First-principles data

r2SCAN+rVV10 predicts that SrPbZn₂O₂S₂ (space group P3m1) has a cell volume per atom of 19.0 Å3/atom.

PET-OMat-S+D3(BJ) (machine-learned potential) gives Bi₄Se₄IBr₃ (space group Cm) a cell volume per atom of 32.3 Å3/atom.

LDA gives MnS₂ (manganese sulfide) (space group P3̄m1) (remark: doubtful) a cell volume per atom of 14.9 Å3/atom. As measured, MnS2 (Pa-3) has a volume of 18.76 Å³/atom (diffraction).

r2SCAN+rVV10 gives MnCo2Al (space group Fm-3m) (+1.2% biaxial strain in the (111) plane) a cell volume per atom of 11.5 Å3/atom.

PET-OMAD-S+D3(BJ) (machine-learned potential) predicts that InAl4As2Sb3 (space group Cm) has a cell volume per atom of 26.5 Å3/atom.

MACE-MPA-0+D3(BJ) (machine-learned potential) gives SiH₃Cl (space group Cmc2₁) (at 4 GPa) a cell volume per atom of 13.0 Å3/atom.

EAM (force field) gives W5Fe (space group P4/mmm) a cell volume per atom of 15.2 Å3/atom.

HSE06 predicts that CaPdRuSiGe (space group C222₁) has a cell volume per atom of 17.4 Å3/atom.

HSE06 predicts that ZnNi₂AuN (zinc nickel gold nitride) (space group P4/mmm) has a cell volume per atom of 11.7 Å3/atom.

HSE06 gives Ti₃Au₂NiInAl₂ (space group Amm2) a cell volume per atom of 16.1 Å3/atom.

AM05 gives Cu₂Ga₂SeSTe₂ (space group C2) a cell volume per atom of 23.4 Å3/atom.

LDA gives Ba2RuRhGe2 (space group P-4m2) a cell volume per atom of 24.1 Å3/atom.